Calculated properties

| formula | space group | system | theory | remark | result | experiment |
|---|---|---|---|---|---|---|
| tantalum pentoxide | Pmm2 | - | MACE-MPA-0 (machine-learned potential) | doubtful | mean atomic volume 12.8 Å^3/atom | Ta2O5 (Pmmm): volume 12.73 Å³/atom (diffraction) |
| ZrRh | Pm-3m | - | DFT (PBEsol) | - | mean atomic volume 17.2 Å^3/atom | volume 17.24 Å³/atom (diffraction) |
| Ta$_{3}$VW$_{2}$N$_{6}$ | Pmm2 | (001)-plane biaxial strain: +3% | PET-OMAD-S (machine-learned potential) | - | energy relative to the unstrained structure 39.16 meV/atom; half-trace of the in-plane stress tensor (compression negative) 20.13 GPa | - |
| Mg$_{5}$Se$_{2}$Te$_{3}$ | R3m | - | r2SCAN meta-GGA | - | mean atomic volume 30.6 Å^3/atom | - |
| cadmium sulfide | P6$_{3}$mc | in the unit cell of CdSe | Stillinger-Weber (force field) | - | VRH shear modulus G 36.06 GPa; Hill-averaged Young's modulus 85.22 GPa; elastic stiffness coefficient c$_{11}$ 94.56 GPa; elastic stiffness coefficient c$_{12}$ 21.64 GPa; elastic stiffness coefficient c$_{13}$ 17.58 GPa; elastic stiffness coefficient c$_{33}$ 98.61 GPa | unstrained CdS (greenockite, P63mc): C12 50.4 GPa (single crystal, 298 K, constant electric field); unstrained CdS (hexagonal, P63mc): shear modulus 15 GPa (polycrystal, 293 K), Young's modulus 42 GPa (polycrystal, 293 K), C33 93.6 GPa (single crystal, constant electric field); unstrained CdS (wurtzite, P63mc): C11 84.31 GPa (single crystal, 300 K, adiabatic), C13 46.3 GPa |
| rock-salt lanthanum monosulfide | - | - | r2SCAN+rVV10 | - | density of states within about 0.2 eV of the Fermi energy 0.545 states/eV per atom; average Fermi velocity 7.330 10⁵ m/s | - |
| In$_{6}$NP$_{2}$As$_{3}$ | P3m1 | - | DFT (PBEsol) | - | density 5.477 g/cc; average nearest-neighbor distance ⟨d$_{NN}$⟩ 2.482 Å; a-axis lattice constant 4.127 Å; c lattice constant 20.34 Å; average distance from the In site to its first coordination shell 2.529 Å | - |
| BST50 | Pm | under 1.5 GPa pressure | PET-MAD-S 1.6 (machine-learned potential) | - | mean atomic volume 12.3 Å^3/atom | - |